First-principles data

formula  space group  case  functional  remark  result  experimental value
Ga5PAsSb3  R3m  -1.6% biaxial strain in the (10-10) plane  r2SCAN  -  lattice constant c 50.39 Å; density 5.377 g/cm³; mean distance to the nearest neighbour 2.485 Å; shortest distance from P to its first shell of neighbours 2.339 Å; longest distance from P to its first shell of neighbours 2.513 Å; strain normal to the (10-10) plane 1.066 %  -
In$_2$Al$_3$PAs$_4$  #119  at 8 GPa  EV93  -  mean electronic relative permittivity 8.966; long-wavelength refractive index (mean over directions) 2.994  -
Mg2Cd3S4Se  Imm2  -  PBEsol  without LO-TO splitting  highest zone-center phonon frequency 364 cm⁻¹  -
Zn3Ag  Cmmm  -  N12  -  volume 15.1 Å³ per atom  -
rock-salt indium(II) telluride  -  -2.4% biaxial strain in the (111) plane  r2SCAN  -  density of states within about 0.2 eV of the Fermi level 0.457 states/eV per atom; mean Fermi velocity 9.758 10⁵ m/s; energy relative to the unstrained cell 7.428 meV/atom; mean in-plane stress, positive in tension -1.725 GPa  -
CsKBi$_2$O$_4$  #5  -  PBEsol  -  transverse speed of sound in a polycrystal 1.272 km/s; elastic Debye temperature 151.2 K  -
Zn$_{4}$CsP$_{3}$  P4/mmm, no. 123  -  r2SCAN  -  lattice constant a 4.058 Å; lattice constant c 10.43 Å; density 4.715 g/cm³; mean distance to the nearest neighbour 2.581 Å; shortest distance from Zn to its first shell of neighbours 2.393 Å; longest distance from Zn to its first shell of neighbours 2.566 Å  a = 4.085, c = 10.333 Å (200 K, diffraction)
SrScSn  #129  -  PET-OMAD-S (machine-learned potential)  -  formation energy -0.62 eV per atom  -
SnGeSi$_4$  #44  -  LDA  doubtful: the gap is so narrow that the bands may be inverted  hole mass (harmonic mean over directions) 0.155 m_e  -
Zn3HgW2O8  P1  -  r2SCAN  -  formation energy -1.74 eV per atom  -
GdRhH$_6$  #166  -  PBEsol  -  elastic constant C33 121.8 GPa; elastic constant C44 43.75 GPa; largest spin moment on one atom 6.886 μB; Poisson's ratio (Hill average) 0.242; longitudinal speed of sound in a polycrystal 4.623 km/s; transverse speed of sound in a polycrystal 2.696 km/s  -
fluorite-type platinum dialuminide  -  -  LDA  -  volume 16.8 Å³ per atom  volume = 17.20 Å³/atom (diffraction)
K$_3$Cu$_2$AgC$_6$  #12  -  PET-MAD-S 1.6+D3(BJ) (machine-learned potential)  -  bulk modulus 35 GPa  -
D022 vanadium trialuminide  -  -1.6% uniaxial strain along [100]  TM  -  volume 14.2 Å³ per atom  -
K$_2$CdThTe$_2$S$_2$  #10  -  HSE06  -  hole mass (harmonic mean over directions) 0.426 m_e  -
Pb$_7$Si  #215  -  MGGAC  -  calculated band gap 0.00 eV  -
KRbCdSnCl$_6$  #146  -  PBEsol  doubtful: the cell and its end members may not have kept one structure  energy of mixing from Rb2CdSnCl6 and K2CdSnCl6 in the R-3 structure 0.894 meV/atom  -
Ca3AlN3  P4/mmm  -  r2SCAN  -  volume 16.2 Å³ per atom  -
Zr$_6$In$_2$N  #225  on the lattice of Ti6In2N  WC  -  calculated band gap 0.00 eV  -
monoclinic aluminum orthoniobate  -  -2% biaxial strain in the (001) plane  r2SCAN  -  longest distance from O to its first shell of neighbours 2.187 Å; strain normal to the (001) plane 1.320 %  -
MgTaRu$_2$  #225  -  LDA  -  volume 14.5 Å³ per atom  -
InSn$_3$  #139  -  rev-vdW-DF2  -  volume 27.3 Å³ per atom  -
Ti$_2$AgAl$_3$  #65  -0.75% biaxial strain in the (010) plane  PET-OMat-S (machine-learned potential)  -  volume 16.2 Å³ per atom  -
Sc$_2$ZnAl$_3$  #166  -  r2SCAN  -  volume 17.6 Å³ per atom  -